Simulation summary

PdSe2 [Pa-3]; PBEsol; density of states within about 0.4 eV of the Fermi energy 0.579 states/eV per atom
tetragonal LuAgS₂ [I4₁/amd, No. 141], ε_biax = -1.6% in the (100) plane; r²SCAN; calculated minimum vertical band gap 2.908 eV
tetragonal Cu₂PdH₂ [I4/mmm, No. 139]; SevenNet-0 (machine-learned potential); lowest optical-branch frequency at the BZ center (negative for an imaginary mode) 115.9 cm⁻¹
orthorhombic manganese(IV) oxide [Pnnm, No. 58]; PBEsol; density of states within about 0.2 eV of the Fermi energy 0.240 states/eV per atom; largest single-site spin moment (m_max) 2.157 Bohr magnetons; vs experimental value: MnO2 (rutile, P42/mnm): ordered moment 2.34 μB (for Mn, neutron scattering)
tetragonal BaCuRuAs₂ [I4̄m2, No. 119]; PBE; calculated band gap 0.00 eV
MoWS4, sheet, +1.5% uniaxial strain in its plane, at right angles to a shortest lattice vector; Stillinger-Weber (force field); energy relative to the unstrained structure 2.148 meV/atom; in-plane uniaxial stress (+ tensile, − compressive) 1.615 N/m
tetragonal Ba₃SnTi₂O₉ [P4/mmm, No. 123], under 16 GPa pressure; AM05; electron effective mass m* 0.59 m0
orthorhombic B₂NSb [Cmm2, No. 35]; PBE+D3(BJ); density 4.394 g/cm^3; mean nearest-neighbor separation 1.632 angstrom; cell length a 2.911 angstrom; cell parameter along the b axis 7.167 angstrom; c lattice constant 5.703 angstrom; mean bond length between the Sb site and its 3 nearest neighbours 2.117 angstrom
TaV3Si3Ge [Pmm2]; PET-MAD-S 1.6 (machine-learned potential); lowest optical-branch frequency at the BZ center (negative for an imaginary mode) -130.1 cm⁻¹
GdIr4Cu2Zn6 [Immm]; PBE+U; volume per atom 15.7 Å3/atom
orthorhombic KInHf₂Se₆ [Amm2, No. 38]; r²SCAN; density of states within about 0.2 eV of the Fermi energy 0.148 states/eV per atom
orthorhombic SnGeO₄ [Pmn2₁, No. 31], ε_biax = -1% in the (010) plane; PBE; volume per atom 11.1 Å3/atom